{"compound": "ZrPt2S6", "space_group": "#12", "method": "HSE06+D3", "theoretical min. direct gap [eV]": 1.973}
{"compound": "Ga2Al4P3Sb3", "space_group": "#115", "system": "biaxially strained by -3.6% in the (001) plane, cell otherwise fixed", "method": "HSE12s", "theoretical min. direct gap [eV]": 1.065, "hole eff. mass (directional harmonic avg.) [m_0]": 0.231}
{"compound": "AgPS", "space_group": "#62", "system": "under an applied pressure of 1 GPa", "method": "r²SCAN", "theoretical min. direct gap [eV]": 0.546}
{"compound": "Ag3LaGa2O6", "space_group": "#12", "method": "HSE06", "theoretical min. direct gap [eV]": 2.251}
{"compound": "C26H16S2", "space_group": "#13", "method": "r²SCAN+D4", "theoretical min. direct gap [eV]": 2.661}
{"compound": "Rb4TlH5", "space_group": "#166", "method": "HSE06", "theoretical min. direct gap [eV]": 2.532}
{"compound": "In2AlB2N5", "space_group": "Cm", "method": "HSE06", "theoretical min. direct gap [eV]": 2.490}
{"compound": "BaPdS2", "space_group": "#63", "method": "PBE0", "theoretical min. direct gap [eV]": 2.153}
{"compound": "Na4SeO5", "space_group": "I4", "method": "HSE06", "theoretical min. direct gap [eV]": 3.610}
{"compound": "CuGaO2", "space_group": "Pna21", "system": "-2.4% uniaxial strain along [001], other dimensions held", "method": "PBEsol", "remark": "doubtful: the gap is so narrow that the bands may be crossed or inverted", "theoretical min. direct gap [eV]": 0.136, "observed": "unstrained CuGaO2 (Pna21): band gap 1.47 eV (powder, diffuse reflectance absorption edge)"}
{"compound": "ordered Ga0.2Al0.8P0.2As0.8", "space_group": "#160", "method": "SCAN", "theoretical min. direct gap [eV]": 1.718}
{"compound": "ZnHfO3", "space_group": "#38", "method": "WC", "theoretical min. direct gap [eV]": 2.820}